Q: What does LAK give for Ru3Pt2NiAl2 (P4/mmm) (under +5.4% shear between [001] and [110])?
A: The density of states within about 0.2 eV of the Fermi level is 0.929 states/eV per atom.

Task: estimate the PBEsol+SOC result for cobalt metal (Fm-3m) (uniaxially strained by -3% along [001], zero transverse strain).
Answer: density of states within about 0.2 eV of the Fermi level 1.143 states/eV per atom, largest spin moment on one atom 1.576 μB and largest orbital moment on one atom, in size 0.062 μB
Experimentally, Co (cubic close-packed (fcc), nanocrystalline, Fm-3m) has an ordered moment of 1.8 μB (film, 21.6 nm, for Co, 300 K, SQUID magnetometry).

Task: estimate the r²SCAN-L result for WRu2Zn (P4/mmm).
Answer: density of states within about 0.2 eV of the Fermi level 0.537 states/eV per atom and mean Fermi velocity 3.634 10⁵ m/s

Q: What does DFT (r2SCAN) give for Pd2CoSn4 (C2/m) (+3% isotropic strain within the (001) plane)?
A: The density of states within about 0.2 eV of the Fermi level is 0.460 states/eV per atom, the energy relative to the unstrained cell is 10.60 meV/atom and the mean in-plane stress, positive in tension is 2.179 GPa.

Task: estimate the OFR2 result for IrRu7 (Fm-3m) (lattice parameters set to IrNi7 values).
Answer: density of states within about 0.2 eV of the Fermi level 0.710 states/eV per atom

Task: estimate the DFT-PBEsol result for LuV2 (P6/mmm).
Answer: density of states within about 0.2 eV of the Fermi level 1.211 states/eV per atom, mean Fermi velocity 2.503 10⁵ m/s, shear modulus (Hill average) 37.08 GPa, Young's modulus (Hill average) 100.4 GPa, elastic constant C11 181.1 GPa and elastic constant C12 92.70 GPa

Task: estimate the optB86b-vdW result for Y3RuZn3Ge2 (P-62m).
Answer: density of states within about 0.2 eV of the Fermi level 0.483 states/eV per atom

Q: What does BEEF-vdW give for CoPt2Cu (P4/mmm)?
A: The density of states within about 0.2 eV of the Fermi level is 0.787 states/eV per atom, the mean Fermi velocity is 4.042 10⁵ m/s, the spin polarisation near the Fermi level is -49.98 %, the shear modulus (Hill average) is 81.87 GPa, the Young's modulus (Hill average) is 214.0 GPa and the elastic constant C11 is 331.7 GPa.

Q: What does r²SCAN-L give for FePTe4 (C2/m)?
A: The density of states within about 0.2 eV of the Fermi level is 0.604 states/eV per atom.

Q: What does SCAN+rVV10 give for Mg4RhPd2Ag (R-3m) (lattice parameters set to Mg4RhNi2Ag values)?
A: The density of states within about 0.2 eV of the Fermi level is 0.405 states/eV per atom.

Q: What does DFT-PBEsol give for ordered Mo0.5W2.5Ta (Pm)?
A: The density of states within about 0.2 eV of the Fermi level is 0.379 states/eV per atom.

Task: estimate the r²SCAN+D3(BJ) result for CaYPd2Sn2 (P-3m1).
Answer: density of states within about 0.2 eV of the Fermi level 0.424 states/eV per atom

Q: What does r²SCAN+SOC give for Au5Cu3 (I4mm)?
A: The density of states within about 0.2 eV of the Fermi level is 0.272 states/eV per atom.

Q: What does DFT (r2SCAN) give for LaRu2Si (Cmcm) (at 16 GPa)?
A: The density of states within about 0.2 eV of the Fermi level is 0.550 states/eV per atom.

Task: estimate the DFT (r2SCAN) result for MoTi2C (Cmcm).
Answer: density of states within about 0.2 eV of the Fermi level 0.632 states/eV per atom

Task: estimate the DFT-PBEsol result for Ti2Ag (Cmmm).
Answer: density of states within about 0.2 eV of the Fermi level 1.649 states/eV per atom, spin polarisation near the Fermi level 8.05 %, shear modulus (Hill average) 28.79 GPa, Young's modulus (Hill average) 80.10 GPa, largest spin moment on one atom 0.416 μB and Poisson's ratio (Hill average) 0.391

Task: estimate the DFT (r2SCAN) result for TiFeCoGe (F-43m).
Answer: density of states within about 0.2 eV of the Fermi level 0.461 states/eV per atom, mean Fermi velocity 2.708 10⁵ m/s, spin polarisation near the Fermi level 82.57 %, shear modulus (Hill average) 84.79 GPa, Young's modulus (Hill average) 223.8 GPa and elastic constant C11 272.2 GPa

Q: What does r²SCAN+SOC give for V5Te2 (I4/mmm) (lattice parameters set to V5Se2 values)?
A: The density of states within about 0.2 eV of the Fermi level is 0.843 states/eV per atom.

Q: What does AM05 give for AlB2-type niobium diboride (P6/mmm) (under +3% shear between [11-20] and [0001])?
A: The density of states within about 0.2 eV of the Fermi level is 0.351 states/eV per atom and the mean Fermi velocity is 8.042 10⁵ m/s.

Q: What does rev-vdW-DF2 give for TiMoS2Te2 (P-6m2) (+0.75% isotropic strain within the (0001) plane)?
A: The density of states within about 0.2 eV of the Fermi level is 0.697 states/eV per atom, the spin polarisation near the Fermi level is 27.91 %, the largest spin moment on one atom is 0.182 μB, the energy relative to the unstrained cell is 0.925 meV/atom and the mean in-plane stress, positive in tension is 1.074 GPa.

Q: What does OFR2 give for LaTiAgN (Cmcm) (lattice parameters set to LaZrAgN values)?
A: The density of states within about 0.2 eV of the Fermi level is 0.813 states/eV per atom.

Q: What does HSEsol give for Sr2Mn4GaSi3 (Amm2)?
A: The density of states within about 0.2 eV of the Fermi level is 0.321 states/eV per atom, the spin polarisation near the Fermi level is 11.95 % and the largest spin moment on one atom is 3.721 μB.

Q: What does vdW-DF2 give for AuAg2Sn4 (C2/m) (+3% biaxial strain in the (001) plane, other dimensions held)?
A: The density of states within about 0.2 eV of the Fermi level is 0.427 states/eV per atom.

Task: estimate the DFT-PBEsol result for Ni2In3 (P-3m1) (-1.2% uniaxial strain along [0001]).
Answer: density of states within about 0.2 eV of the Fermi level 0.341 states/eV per atom and uniaxial stress, positive in tension -2.204 GPa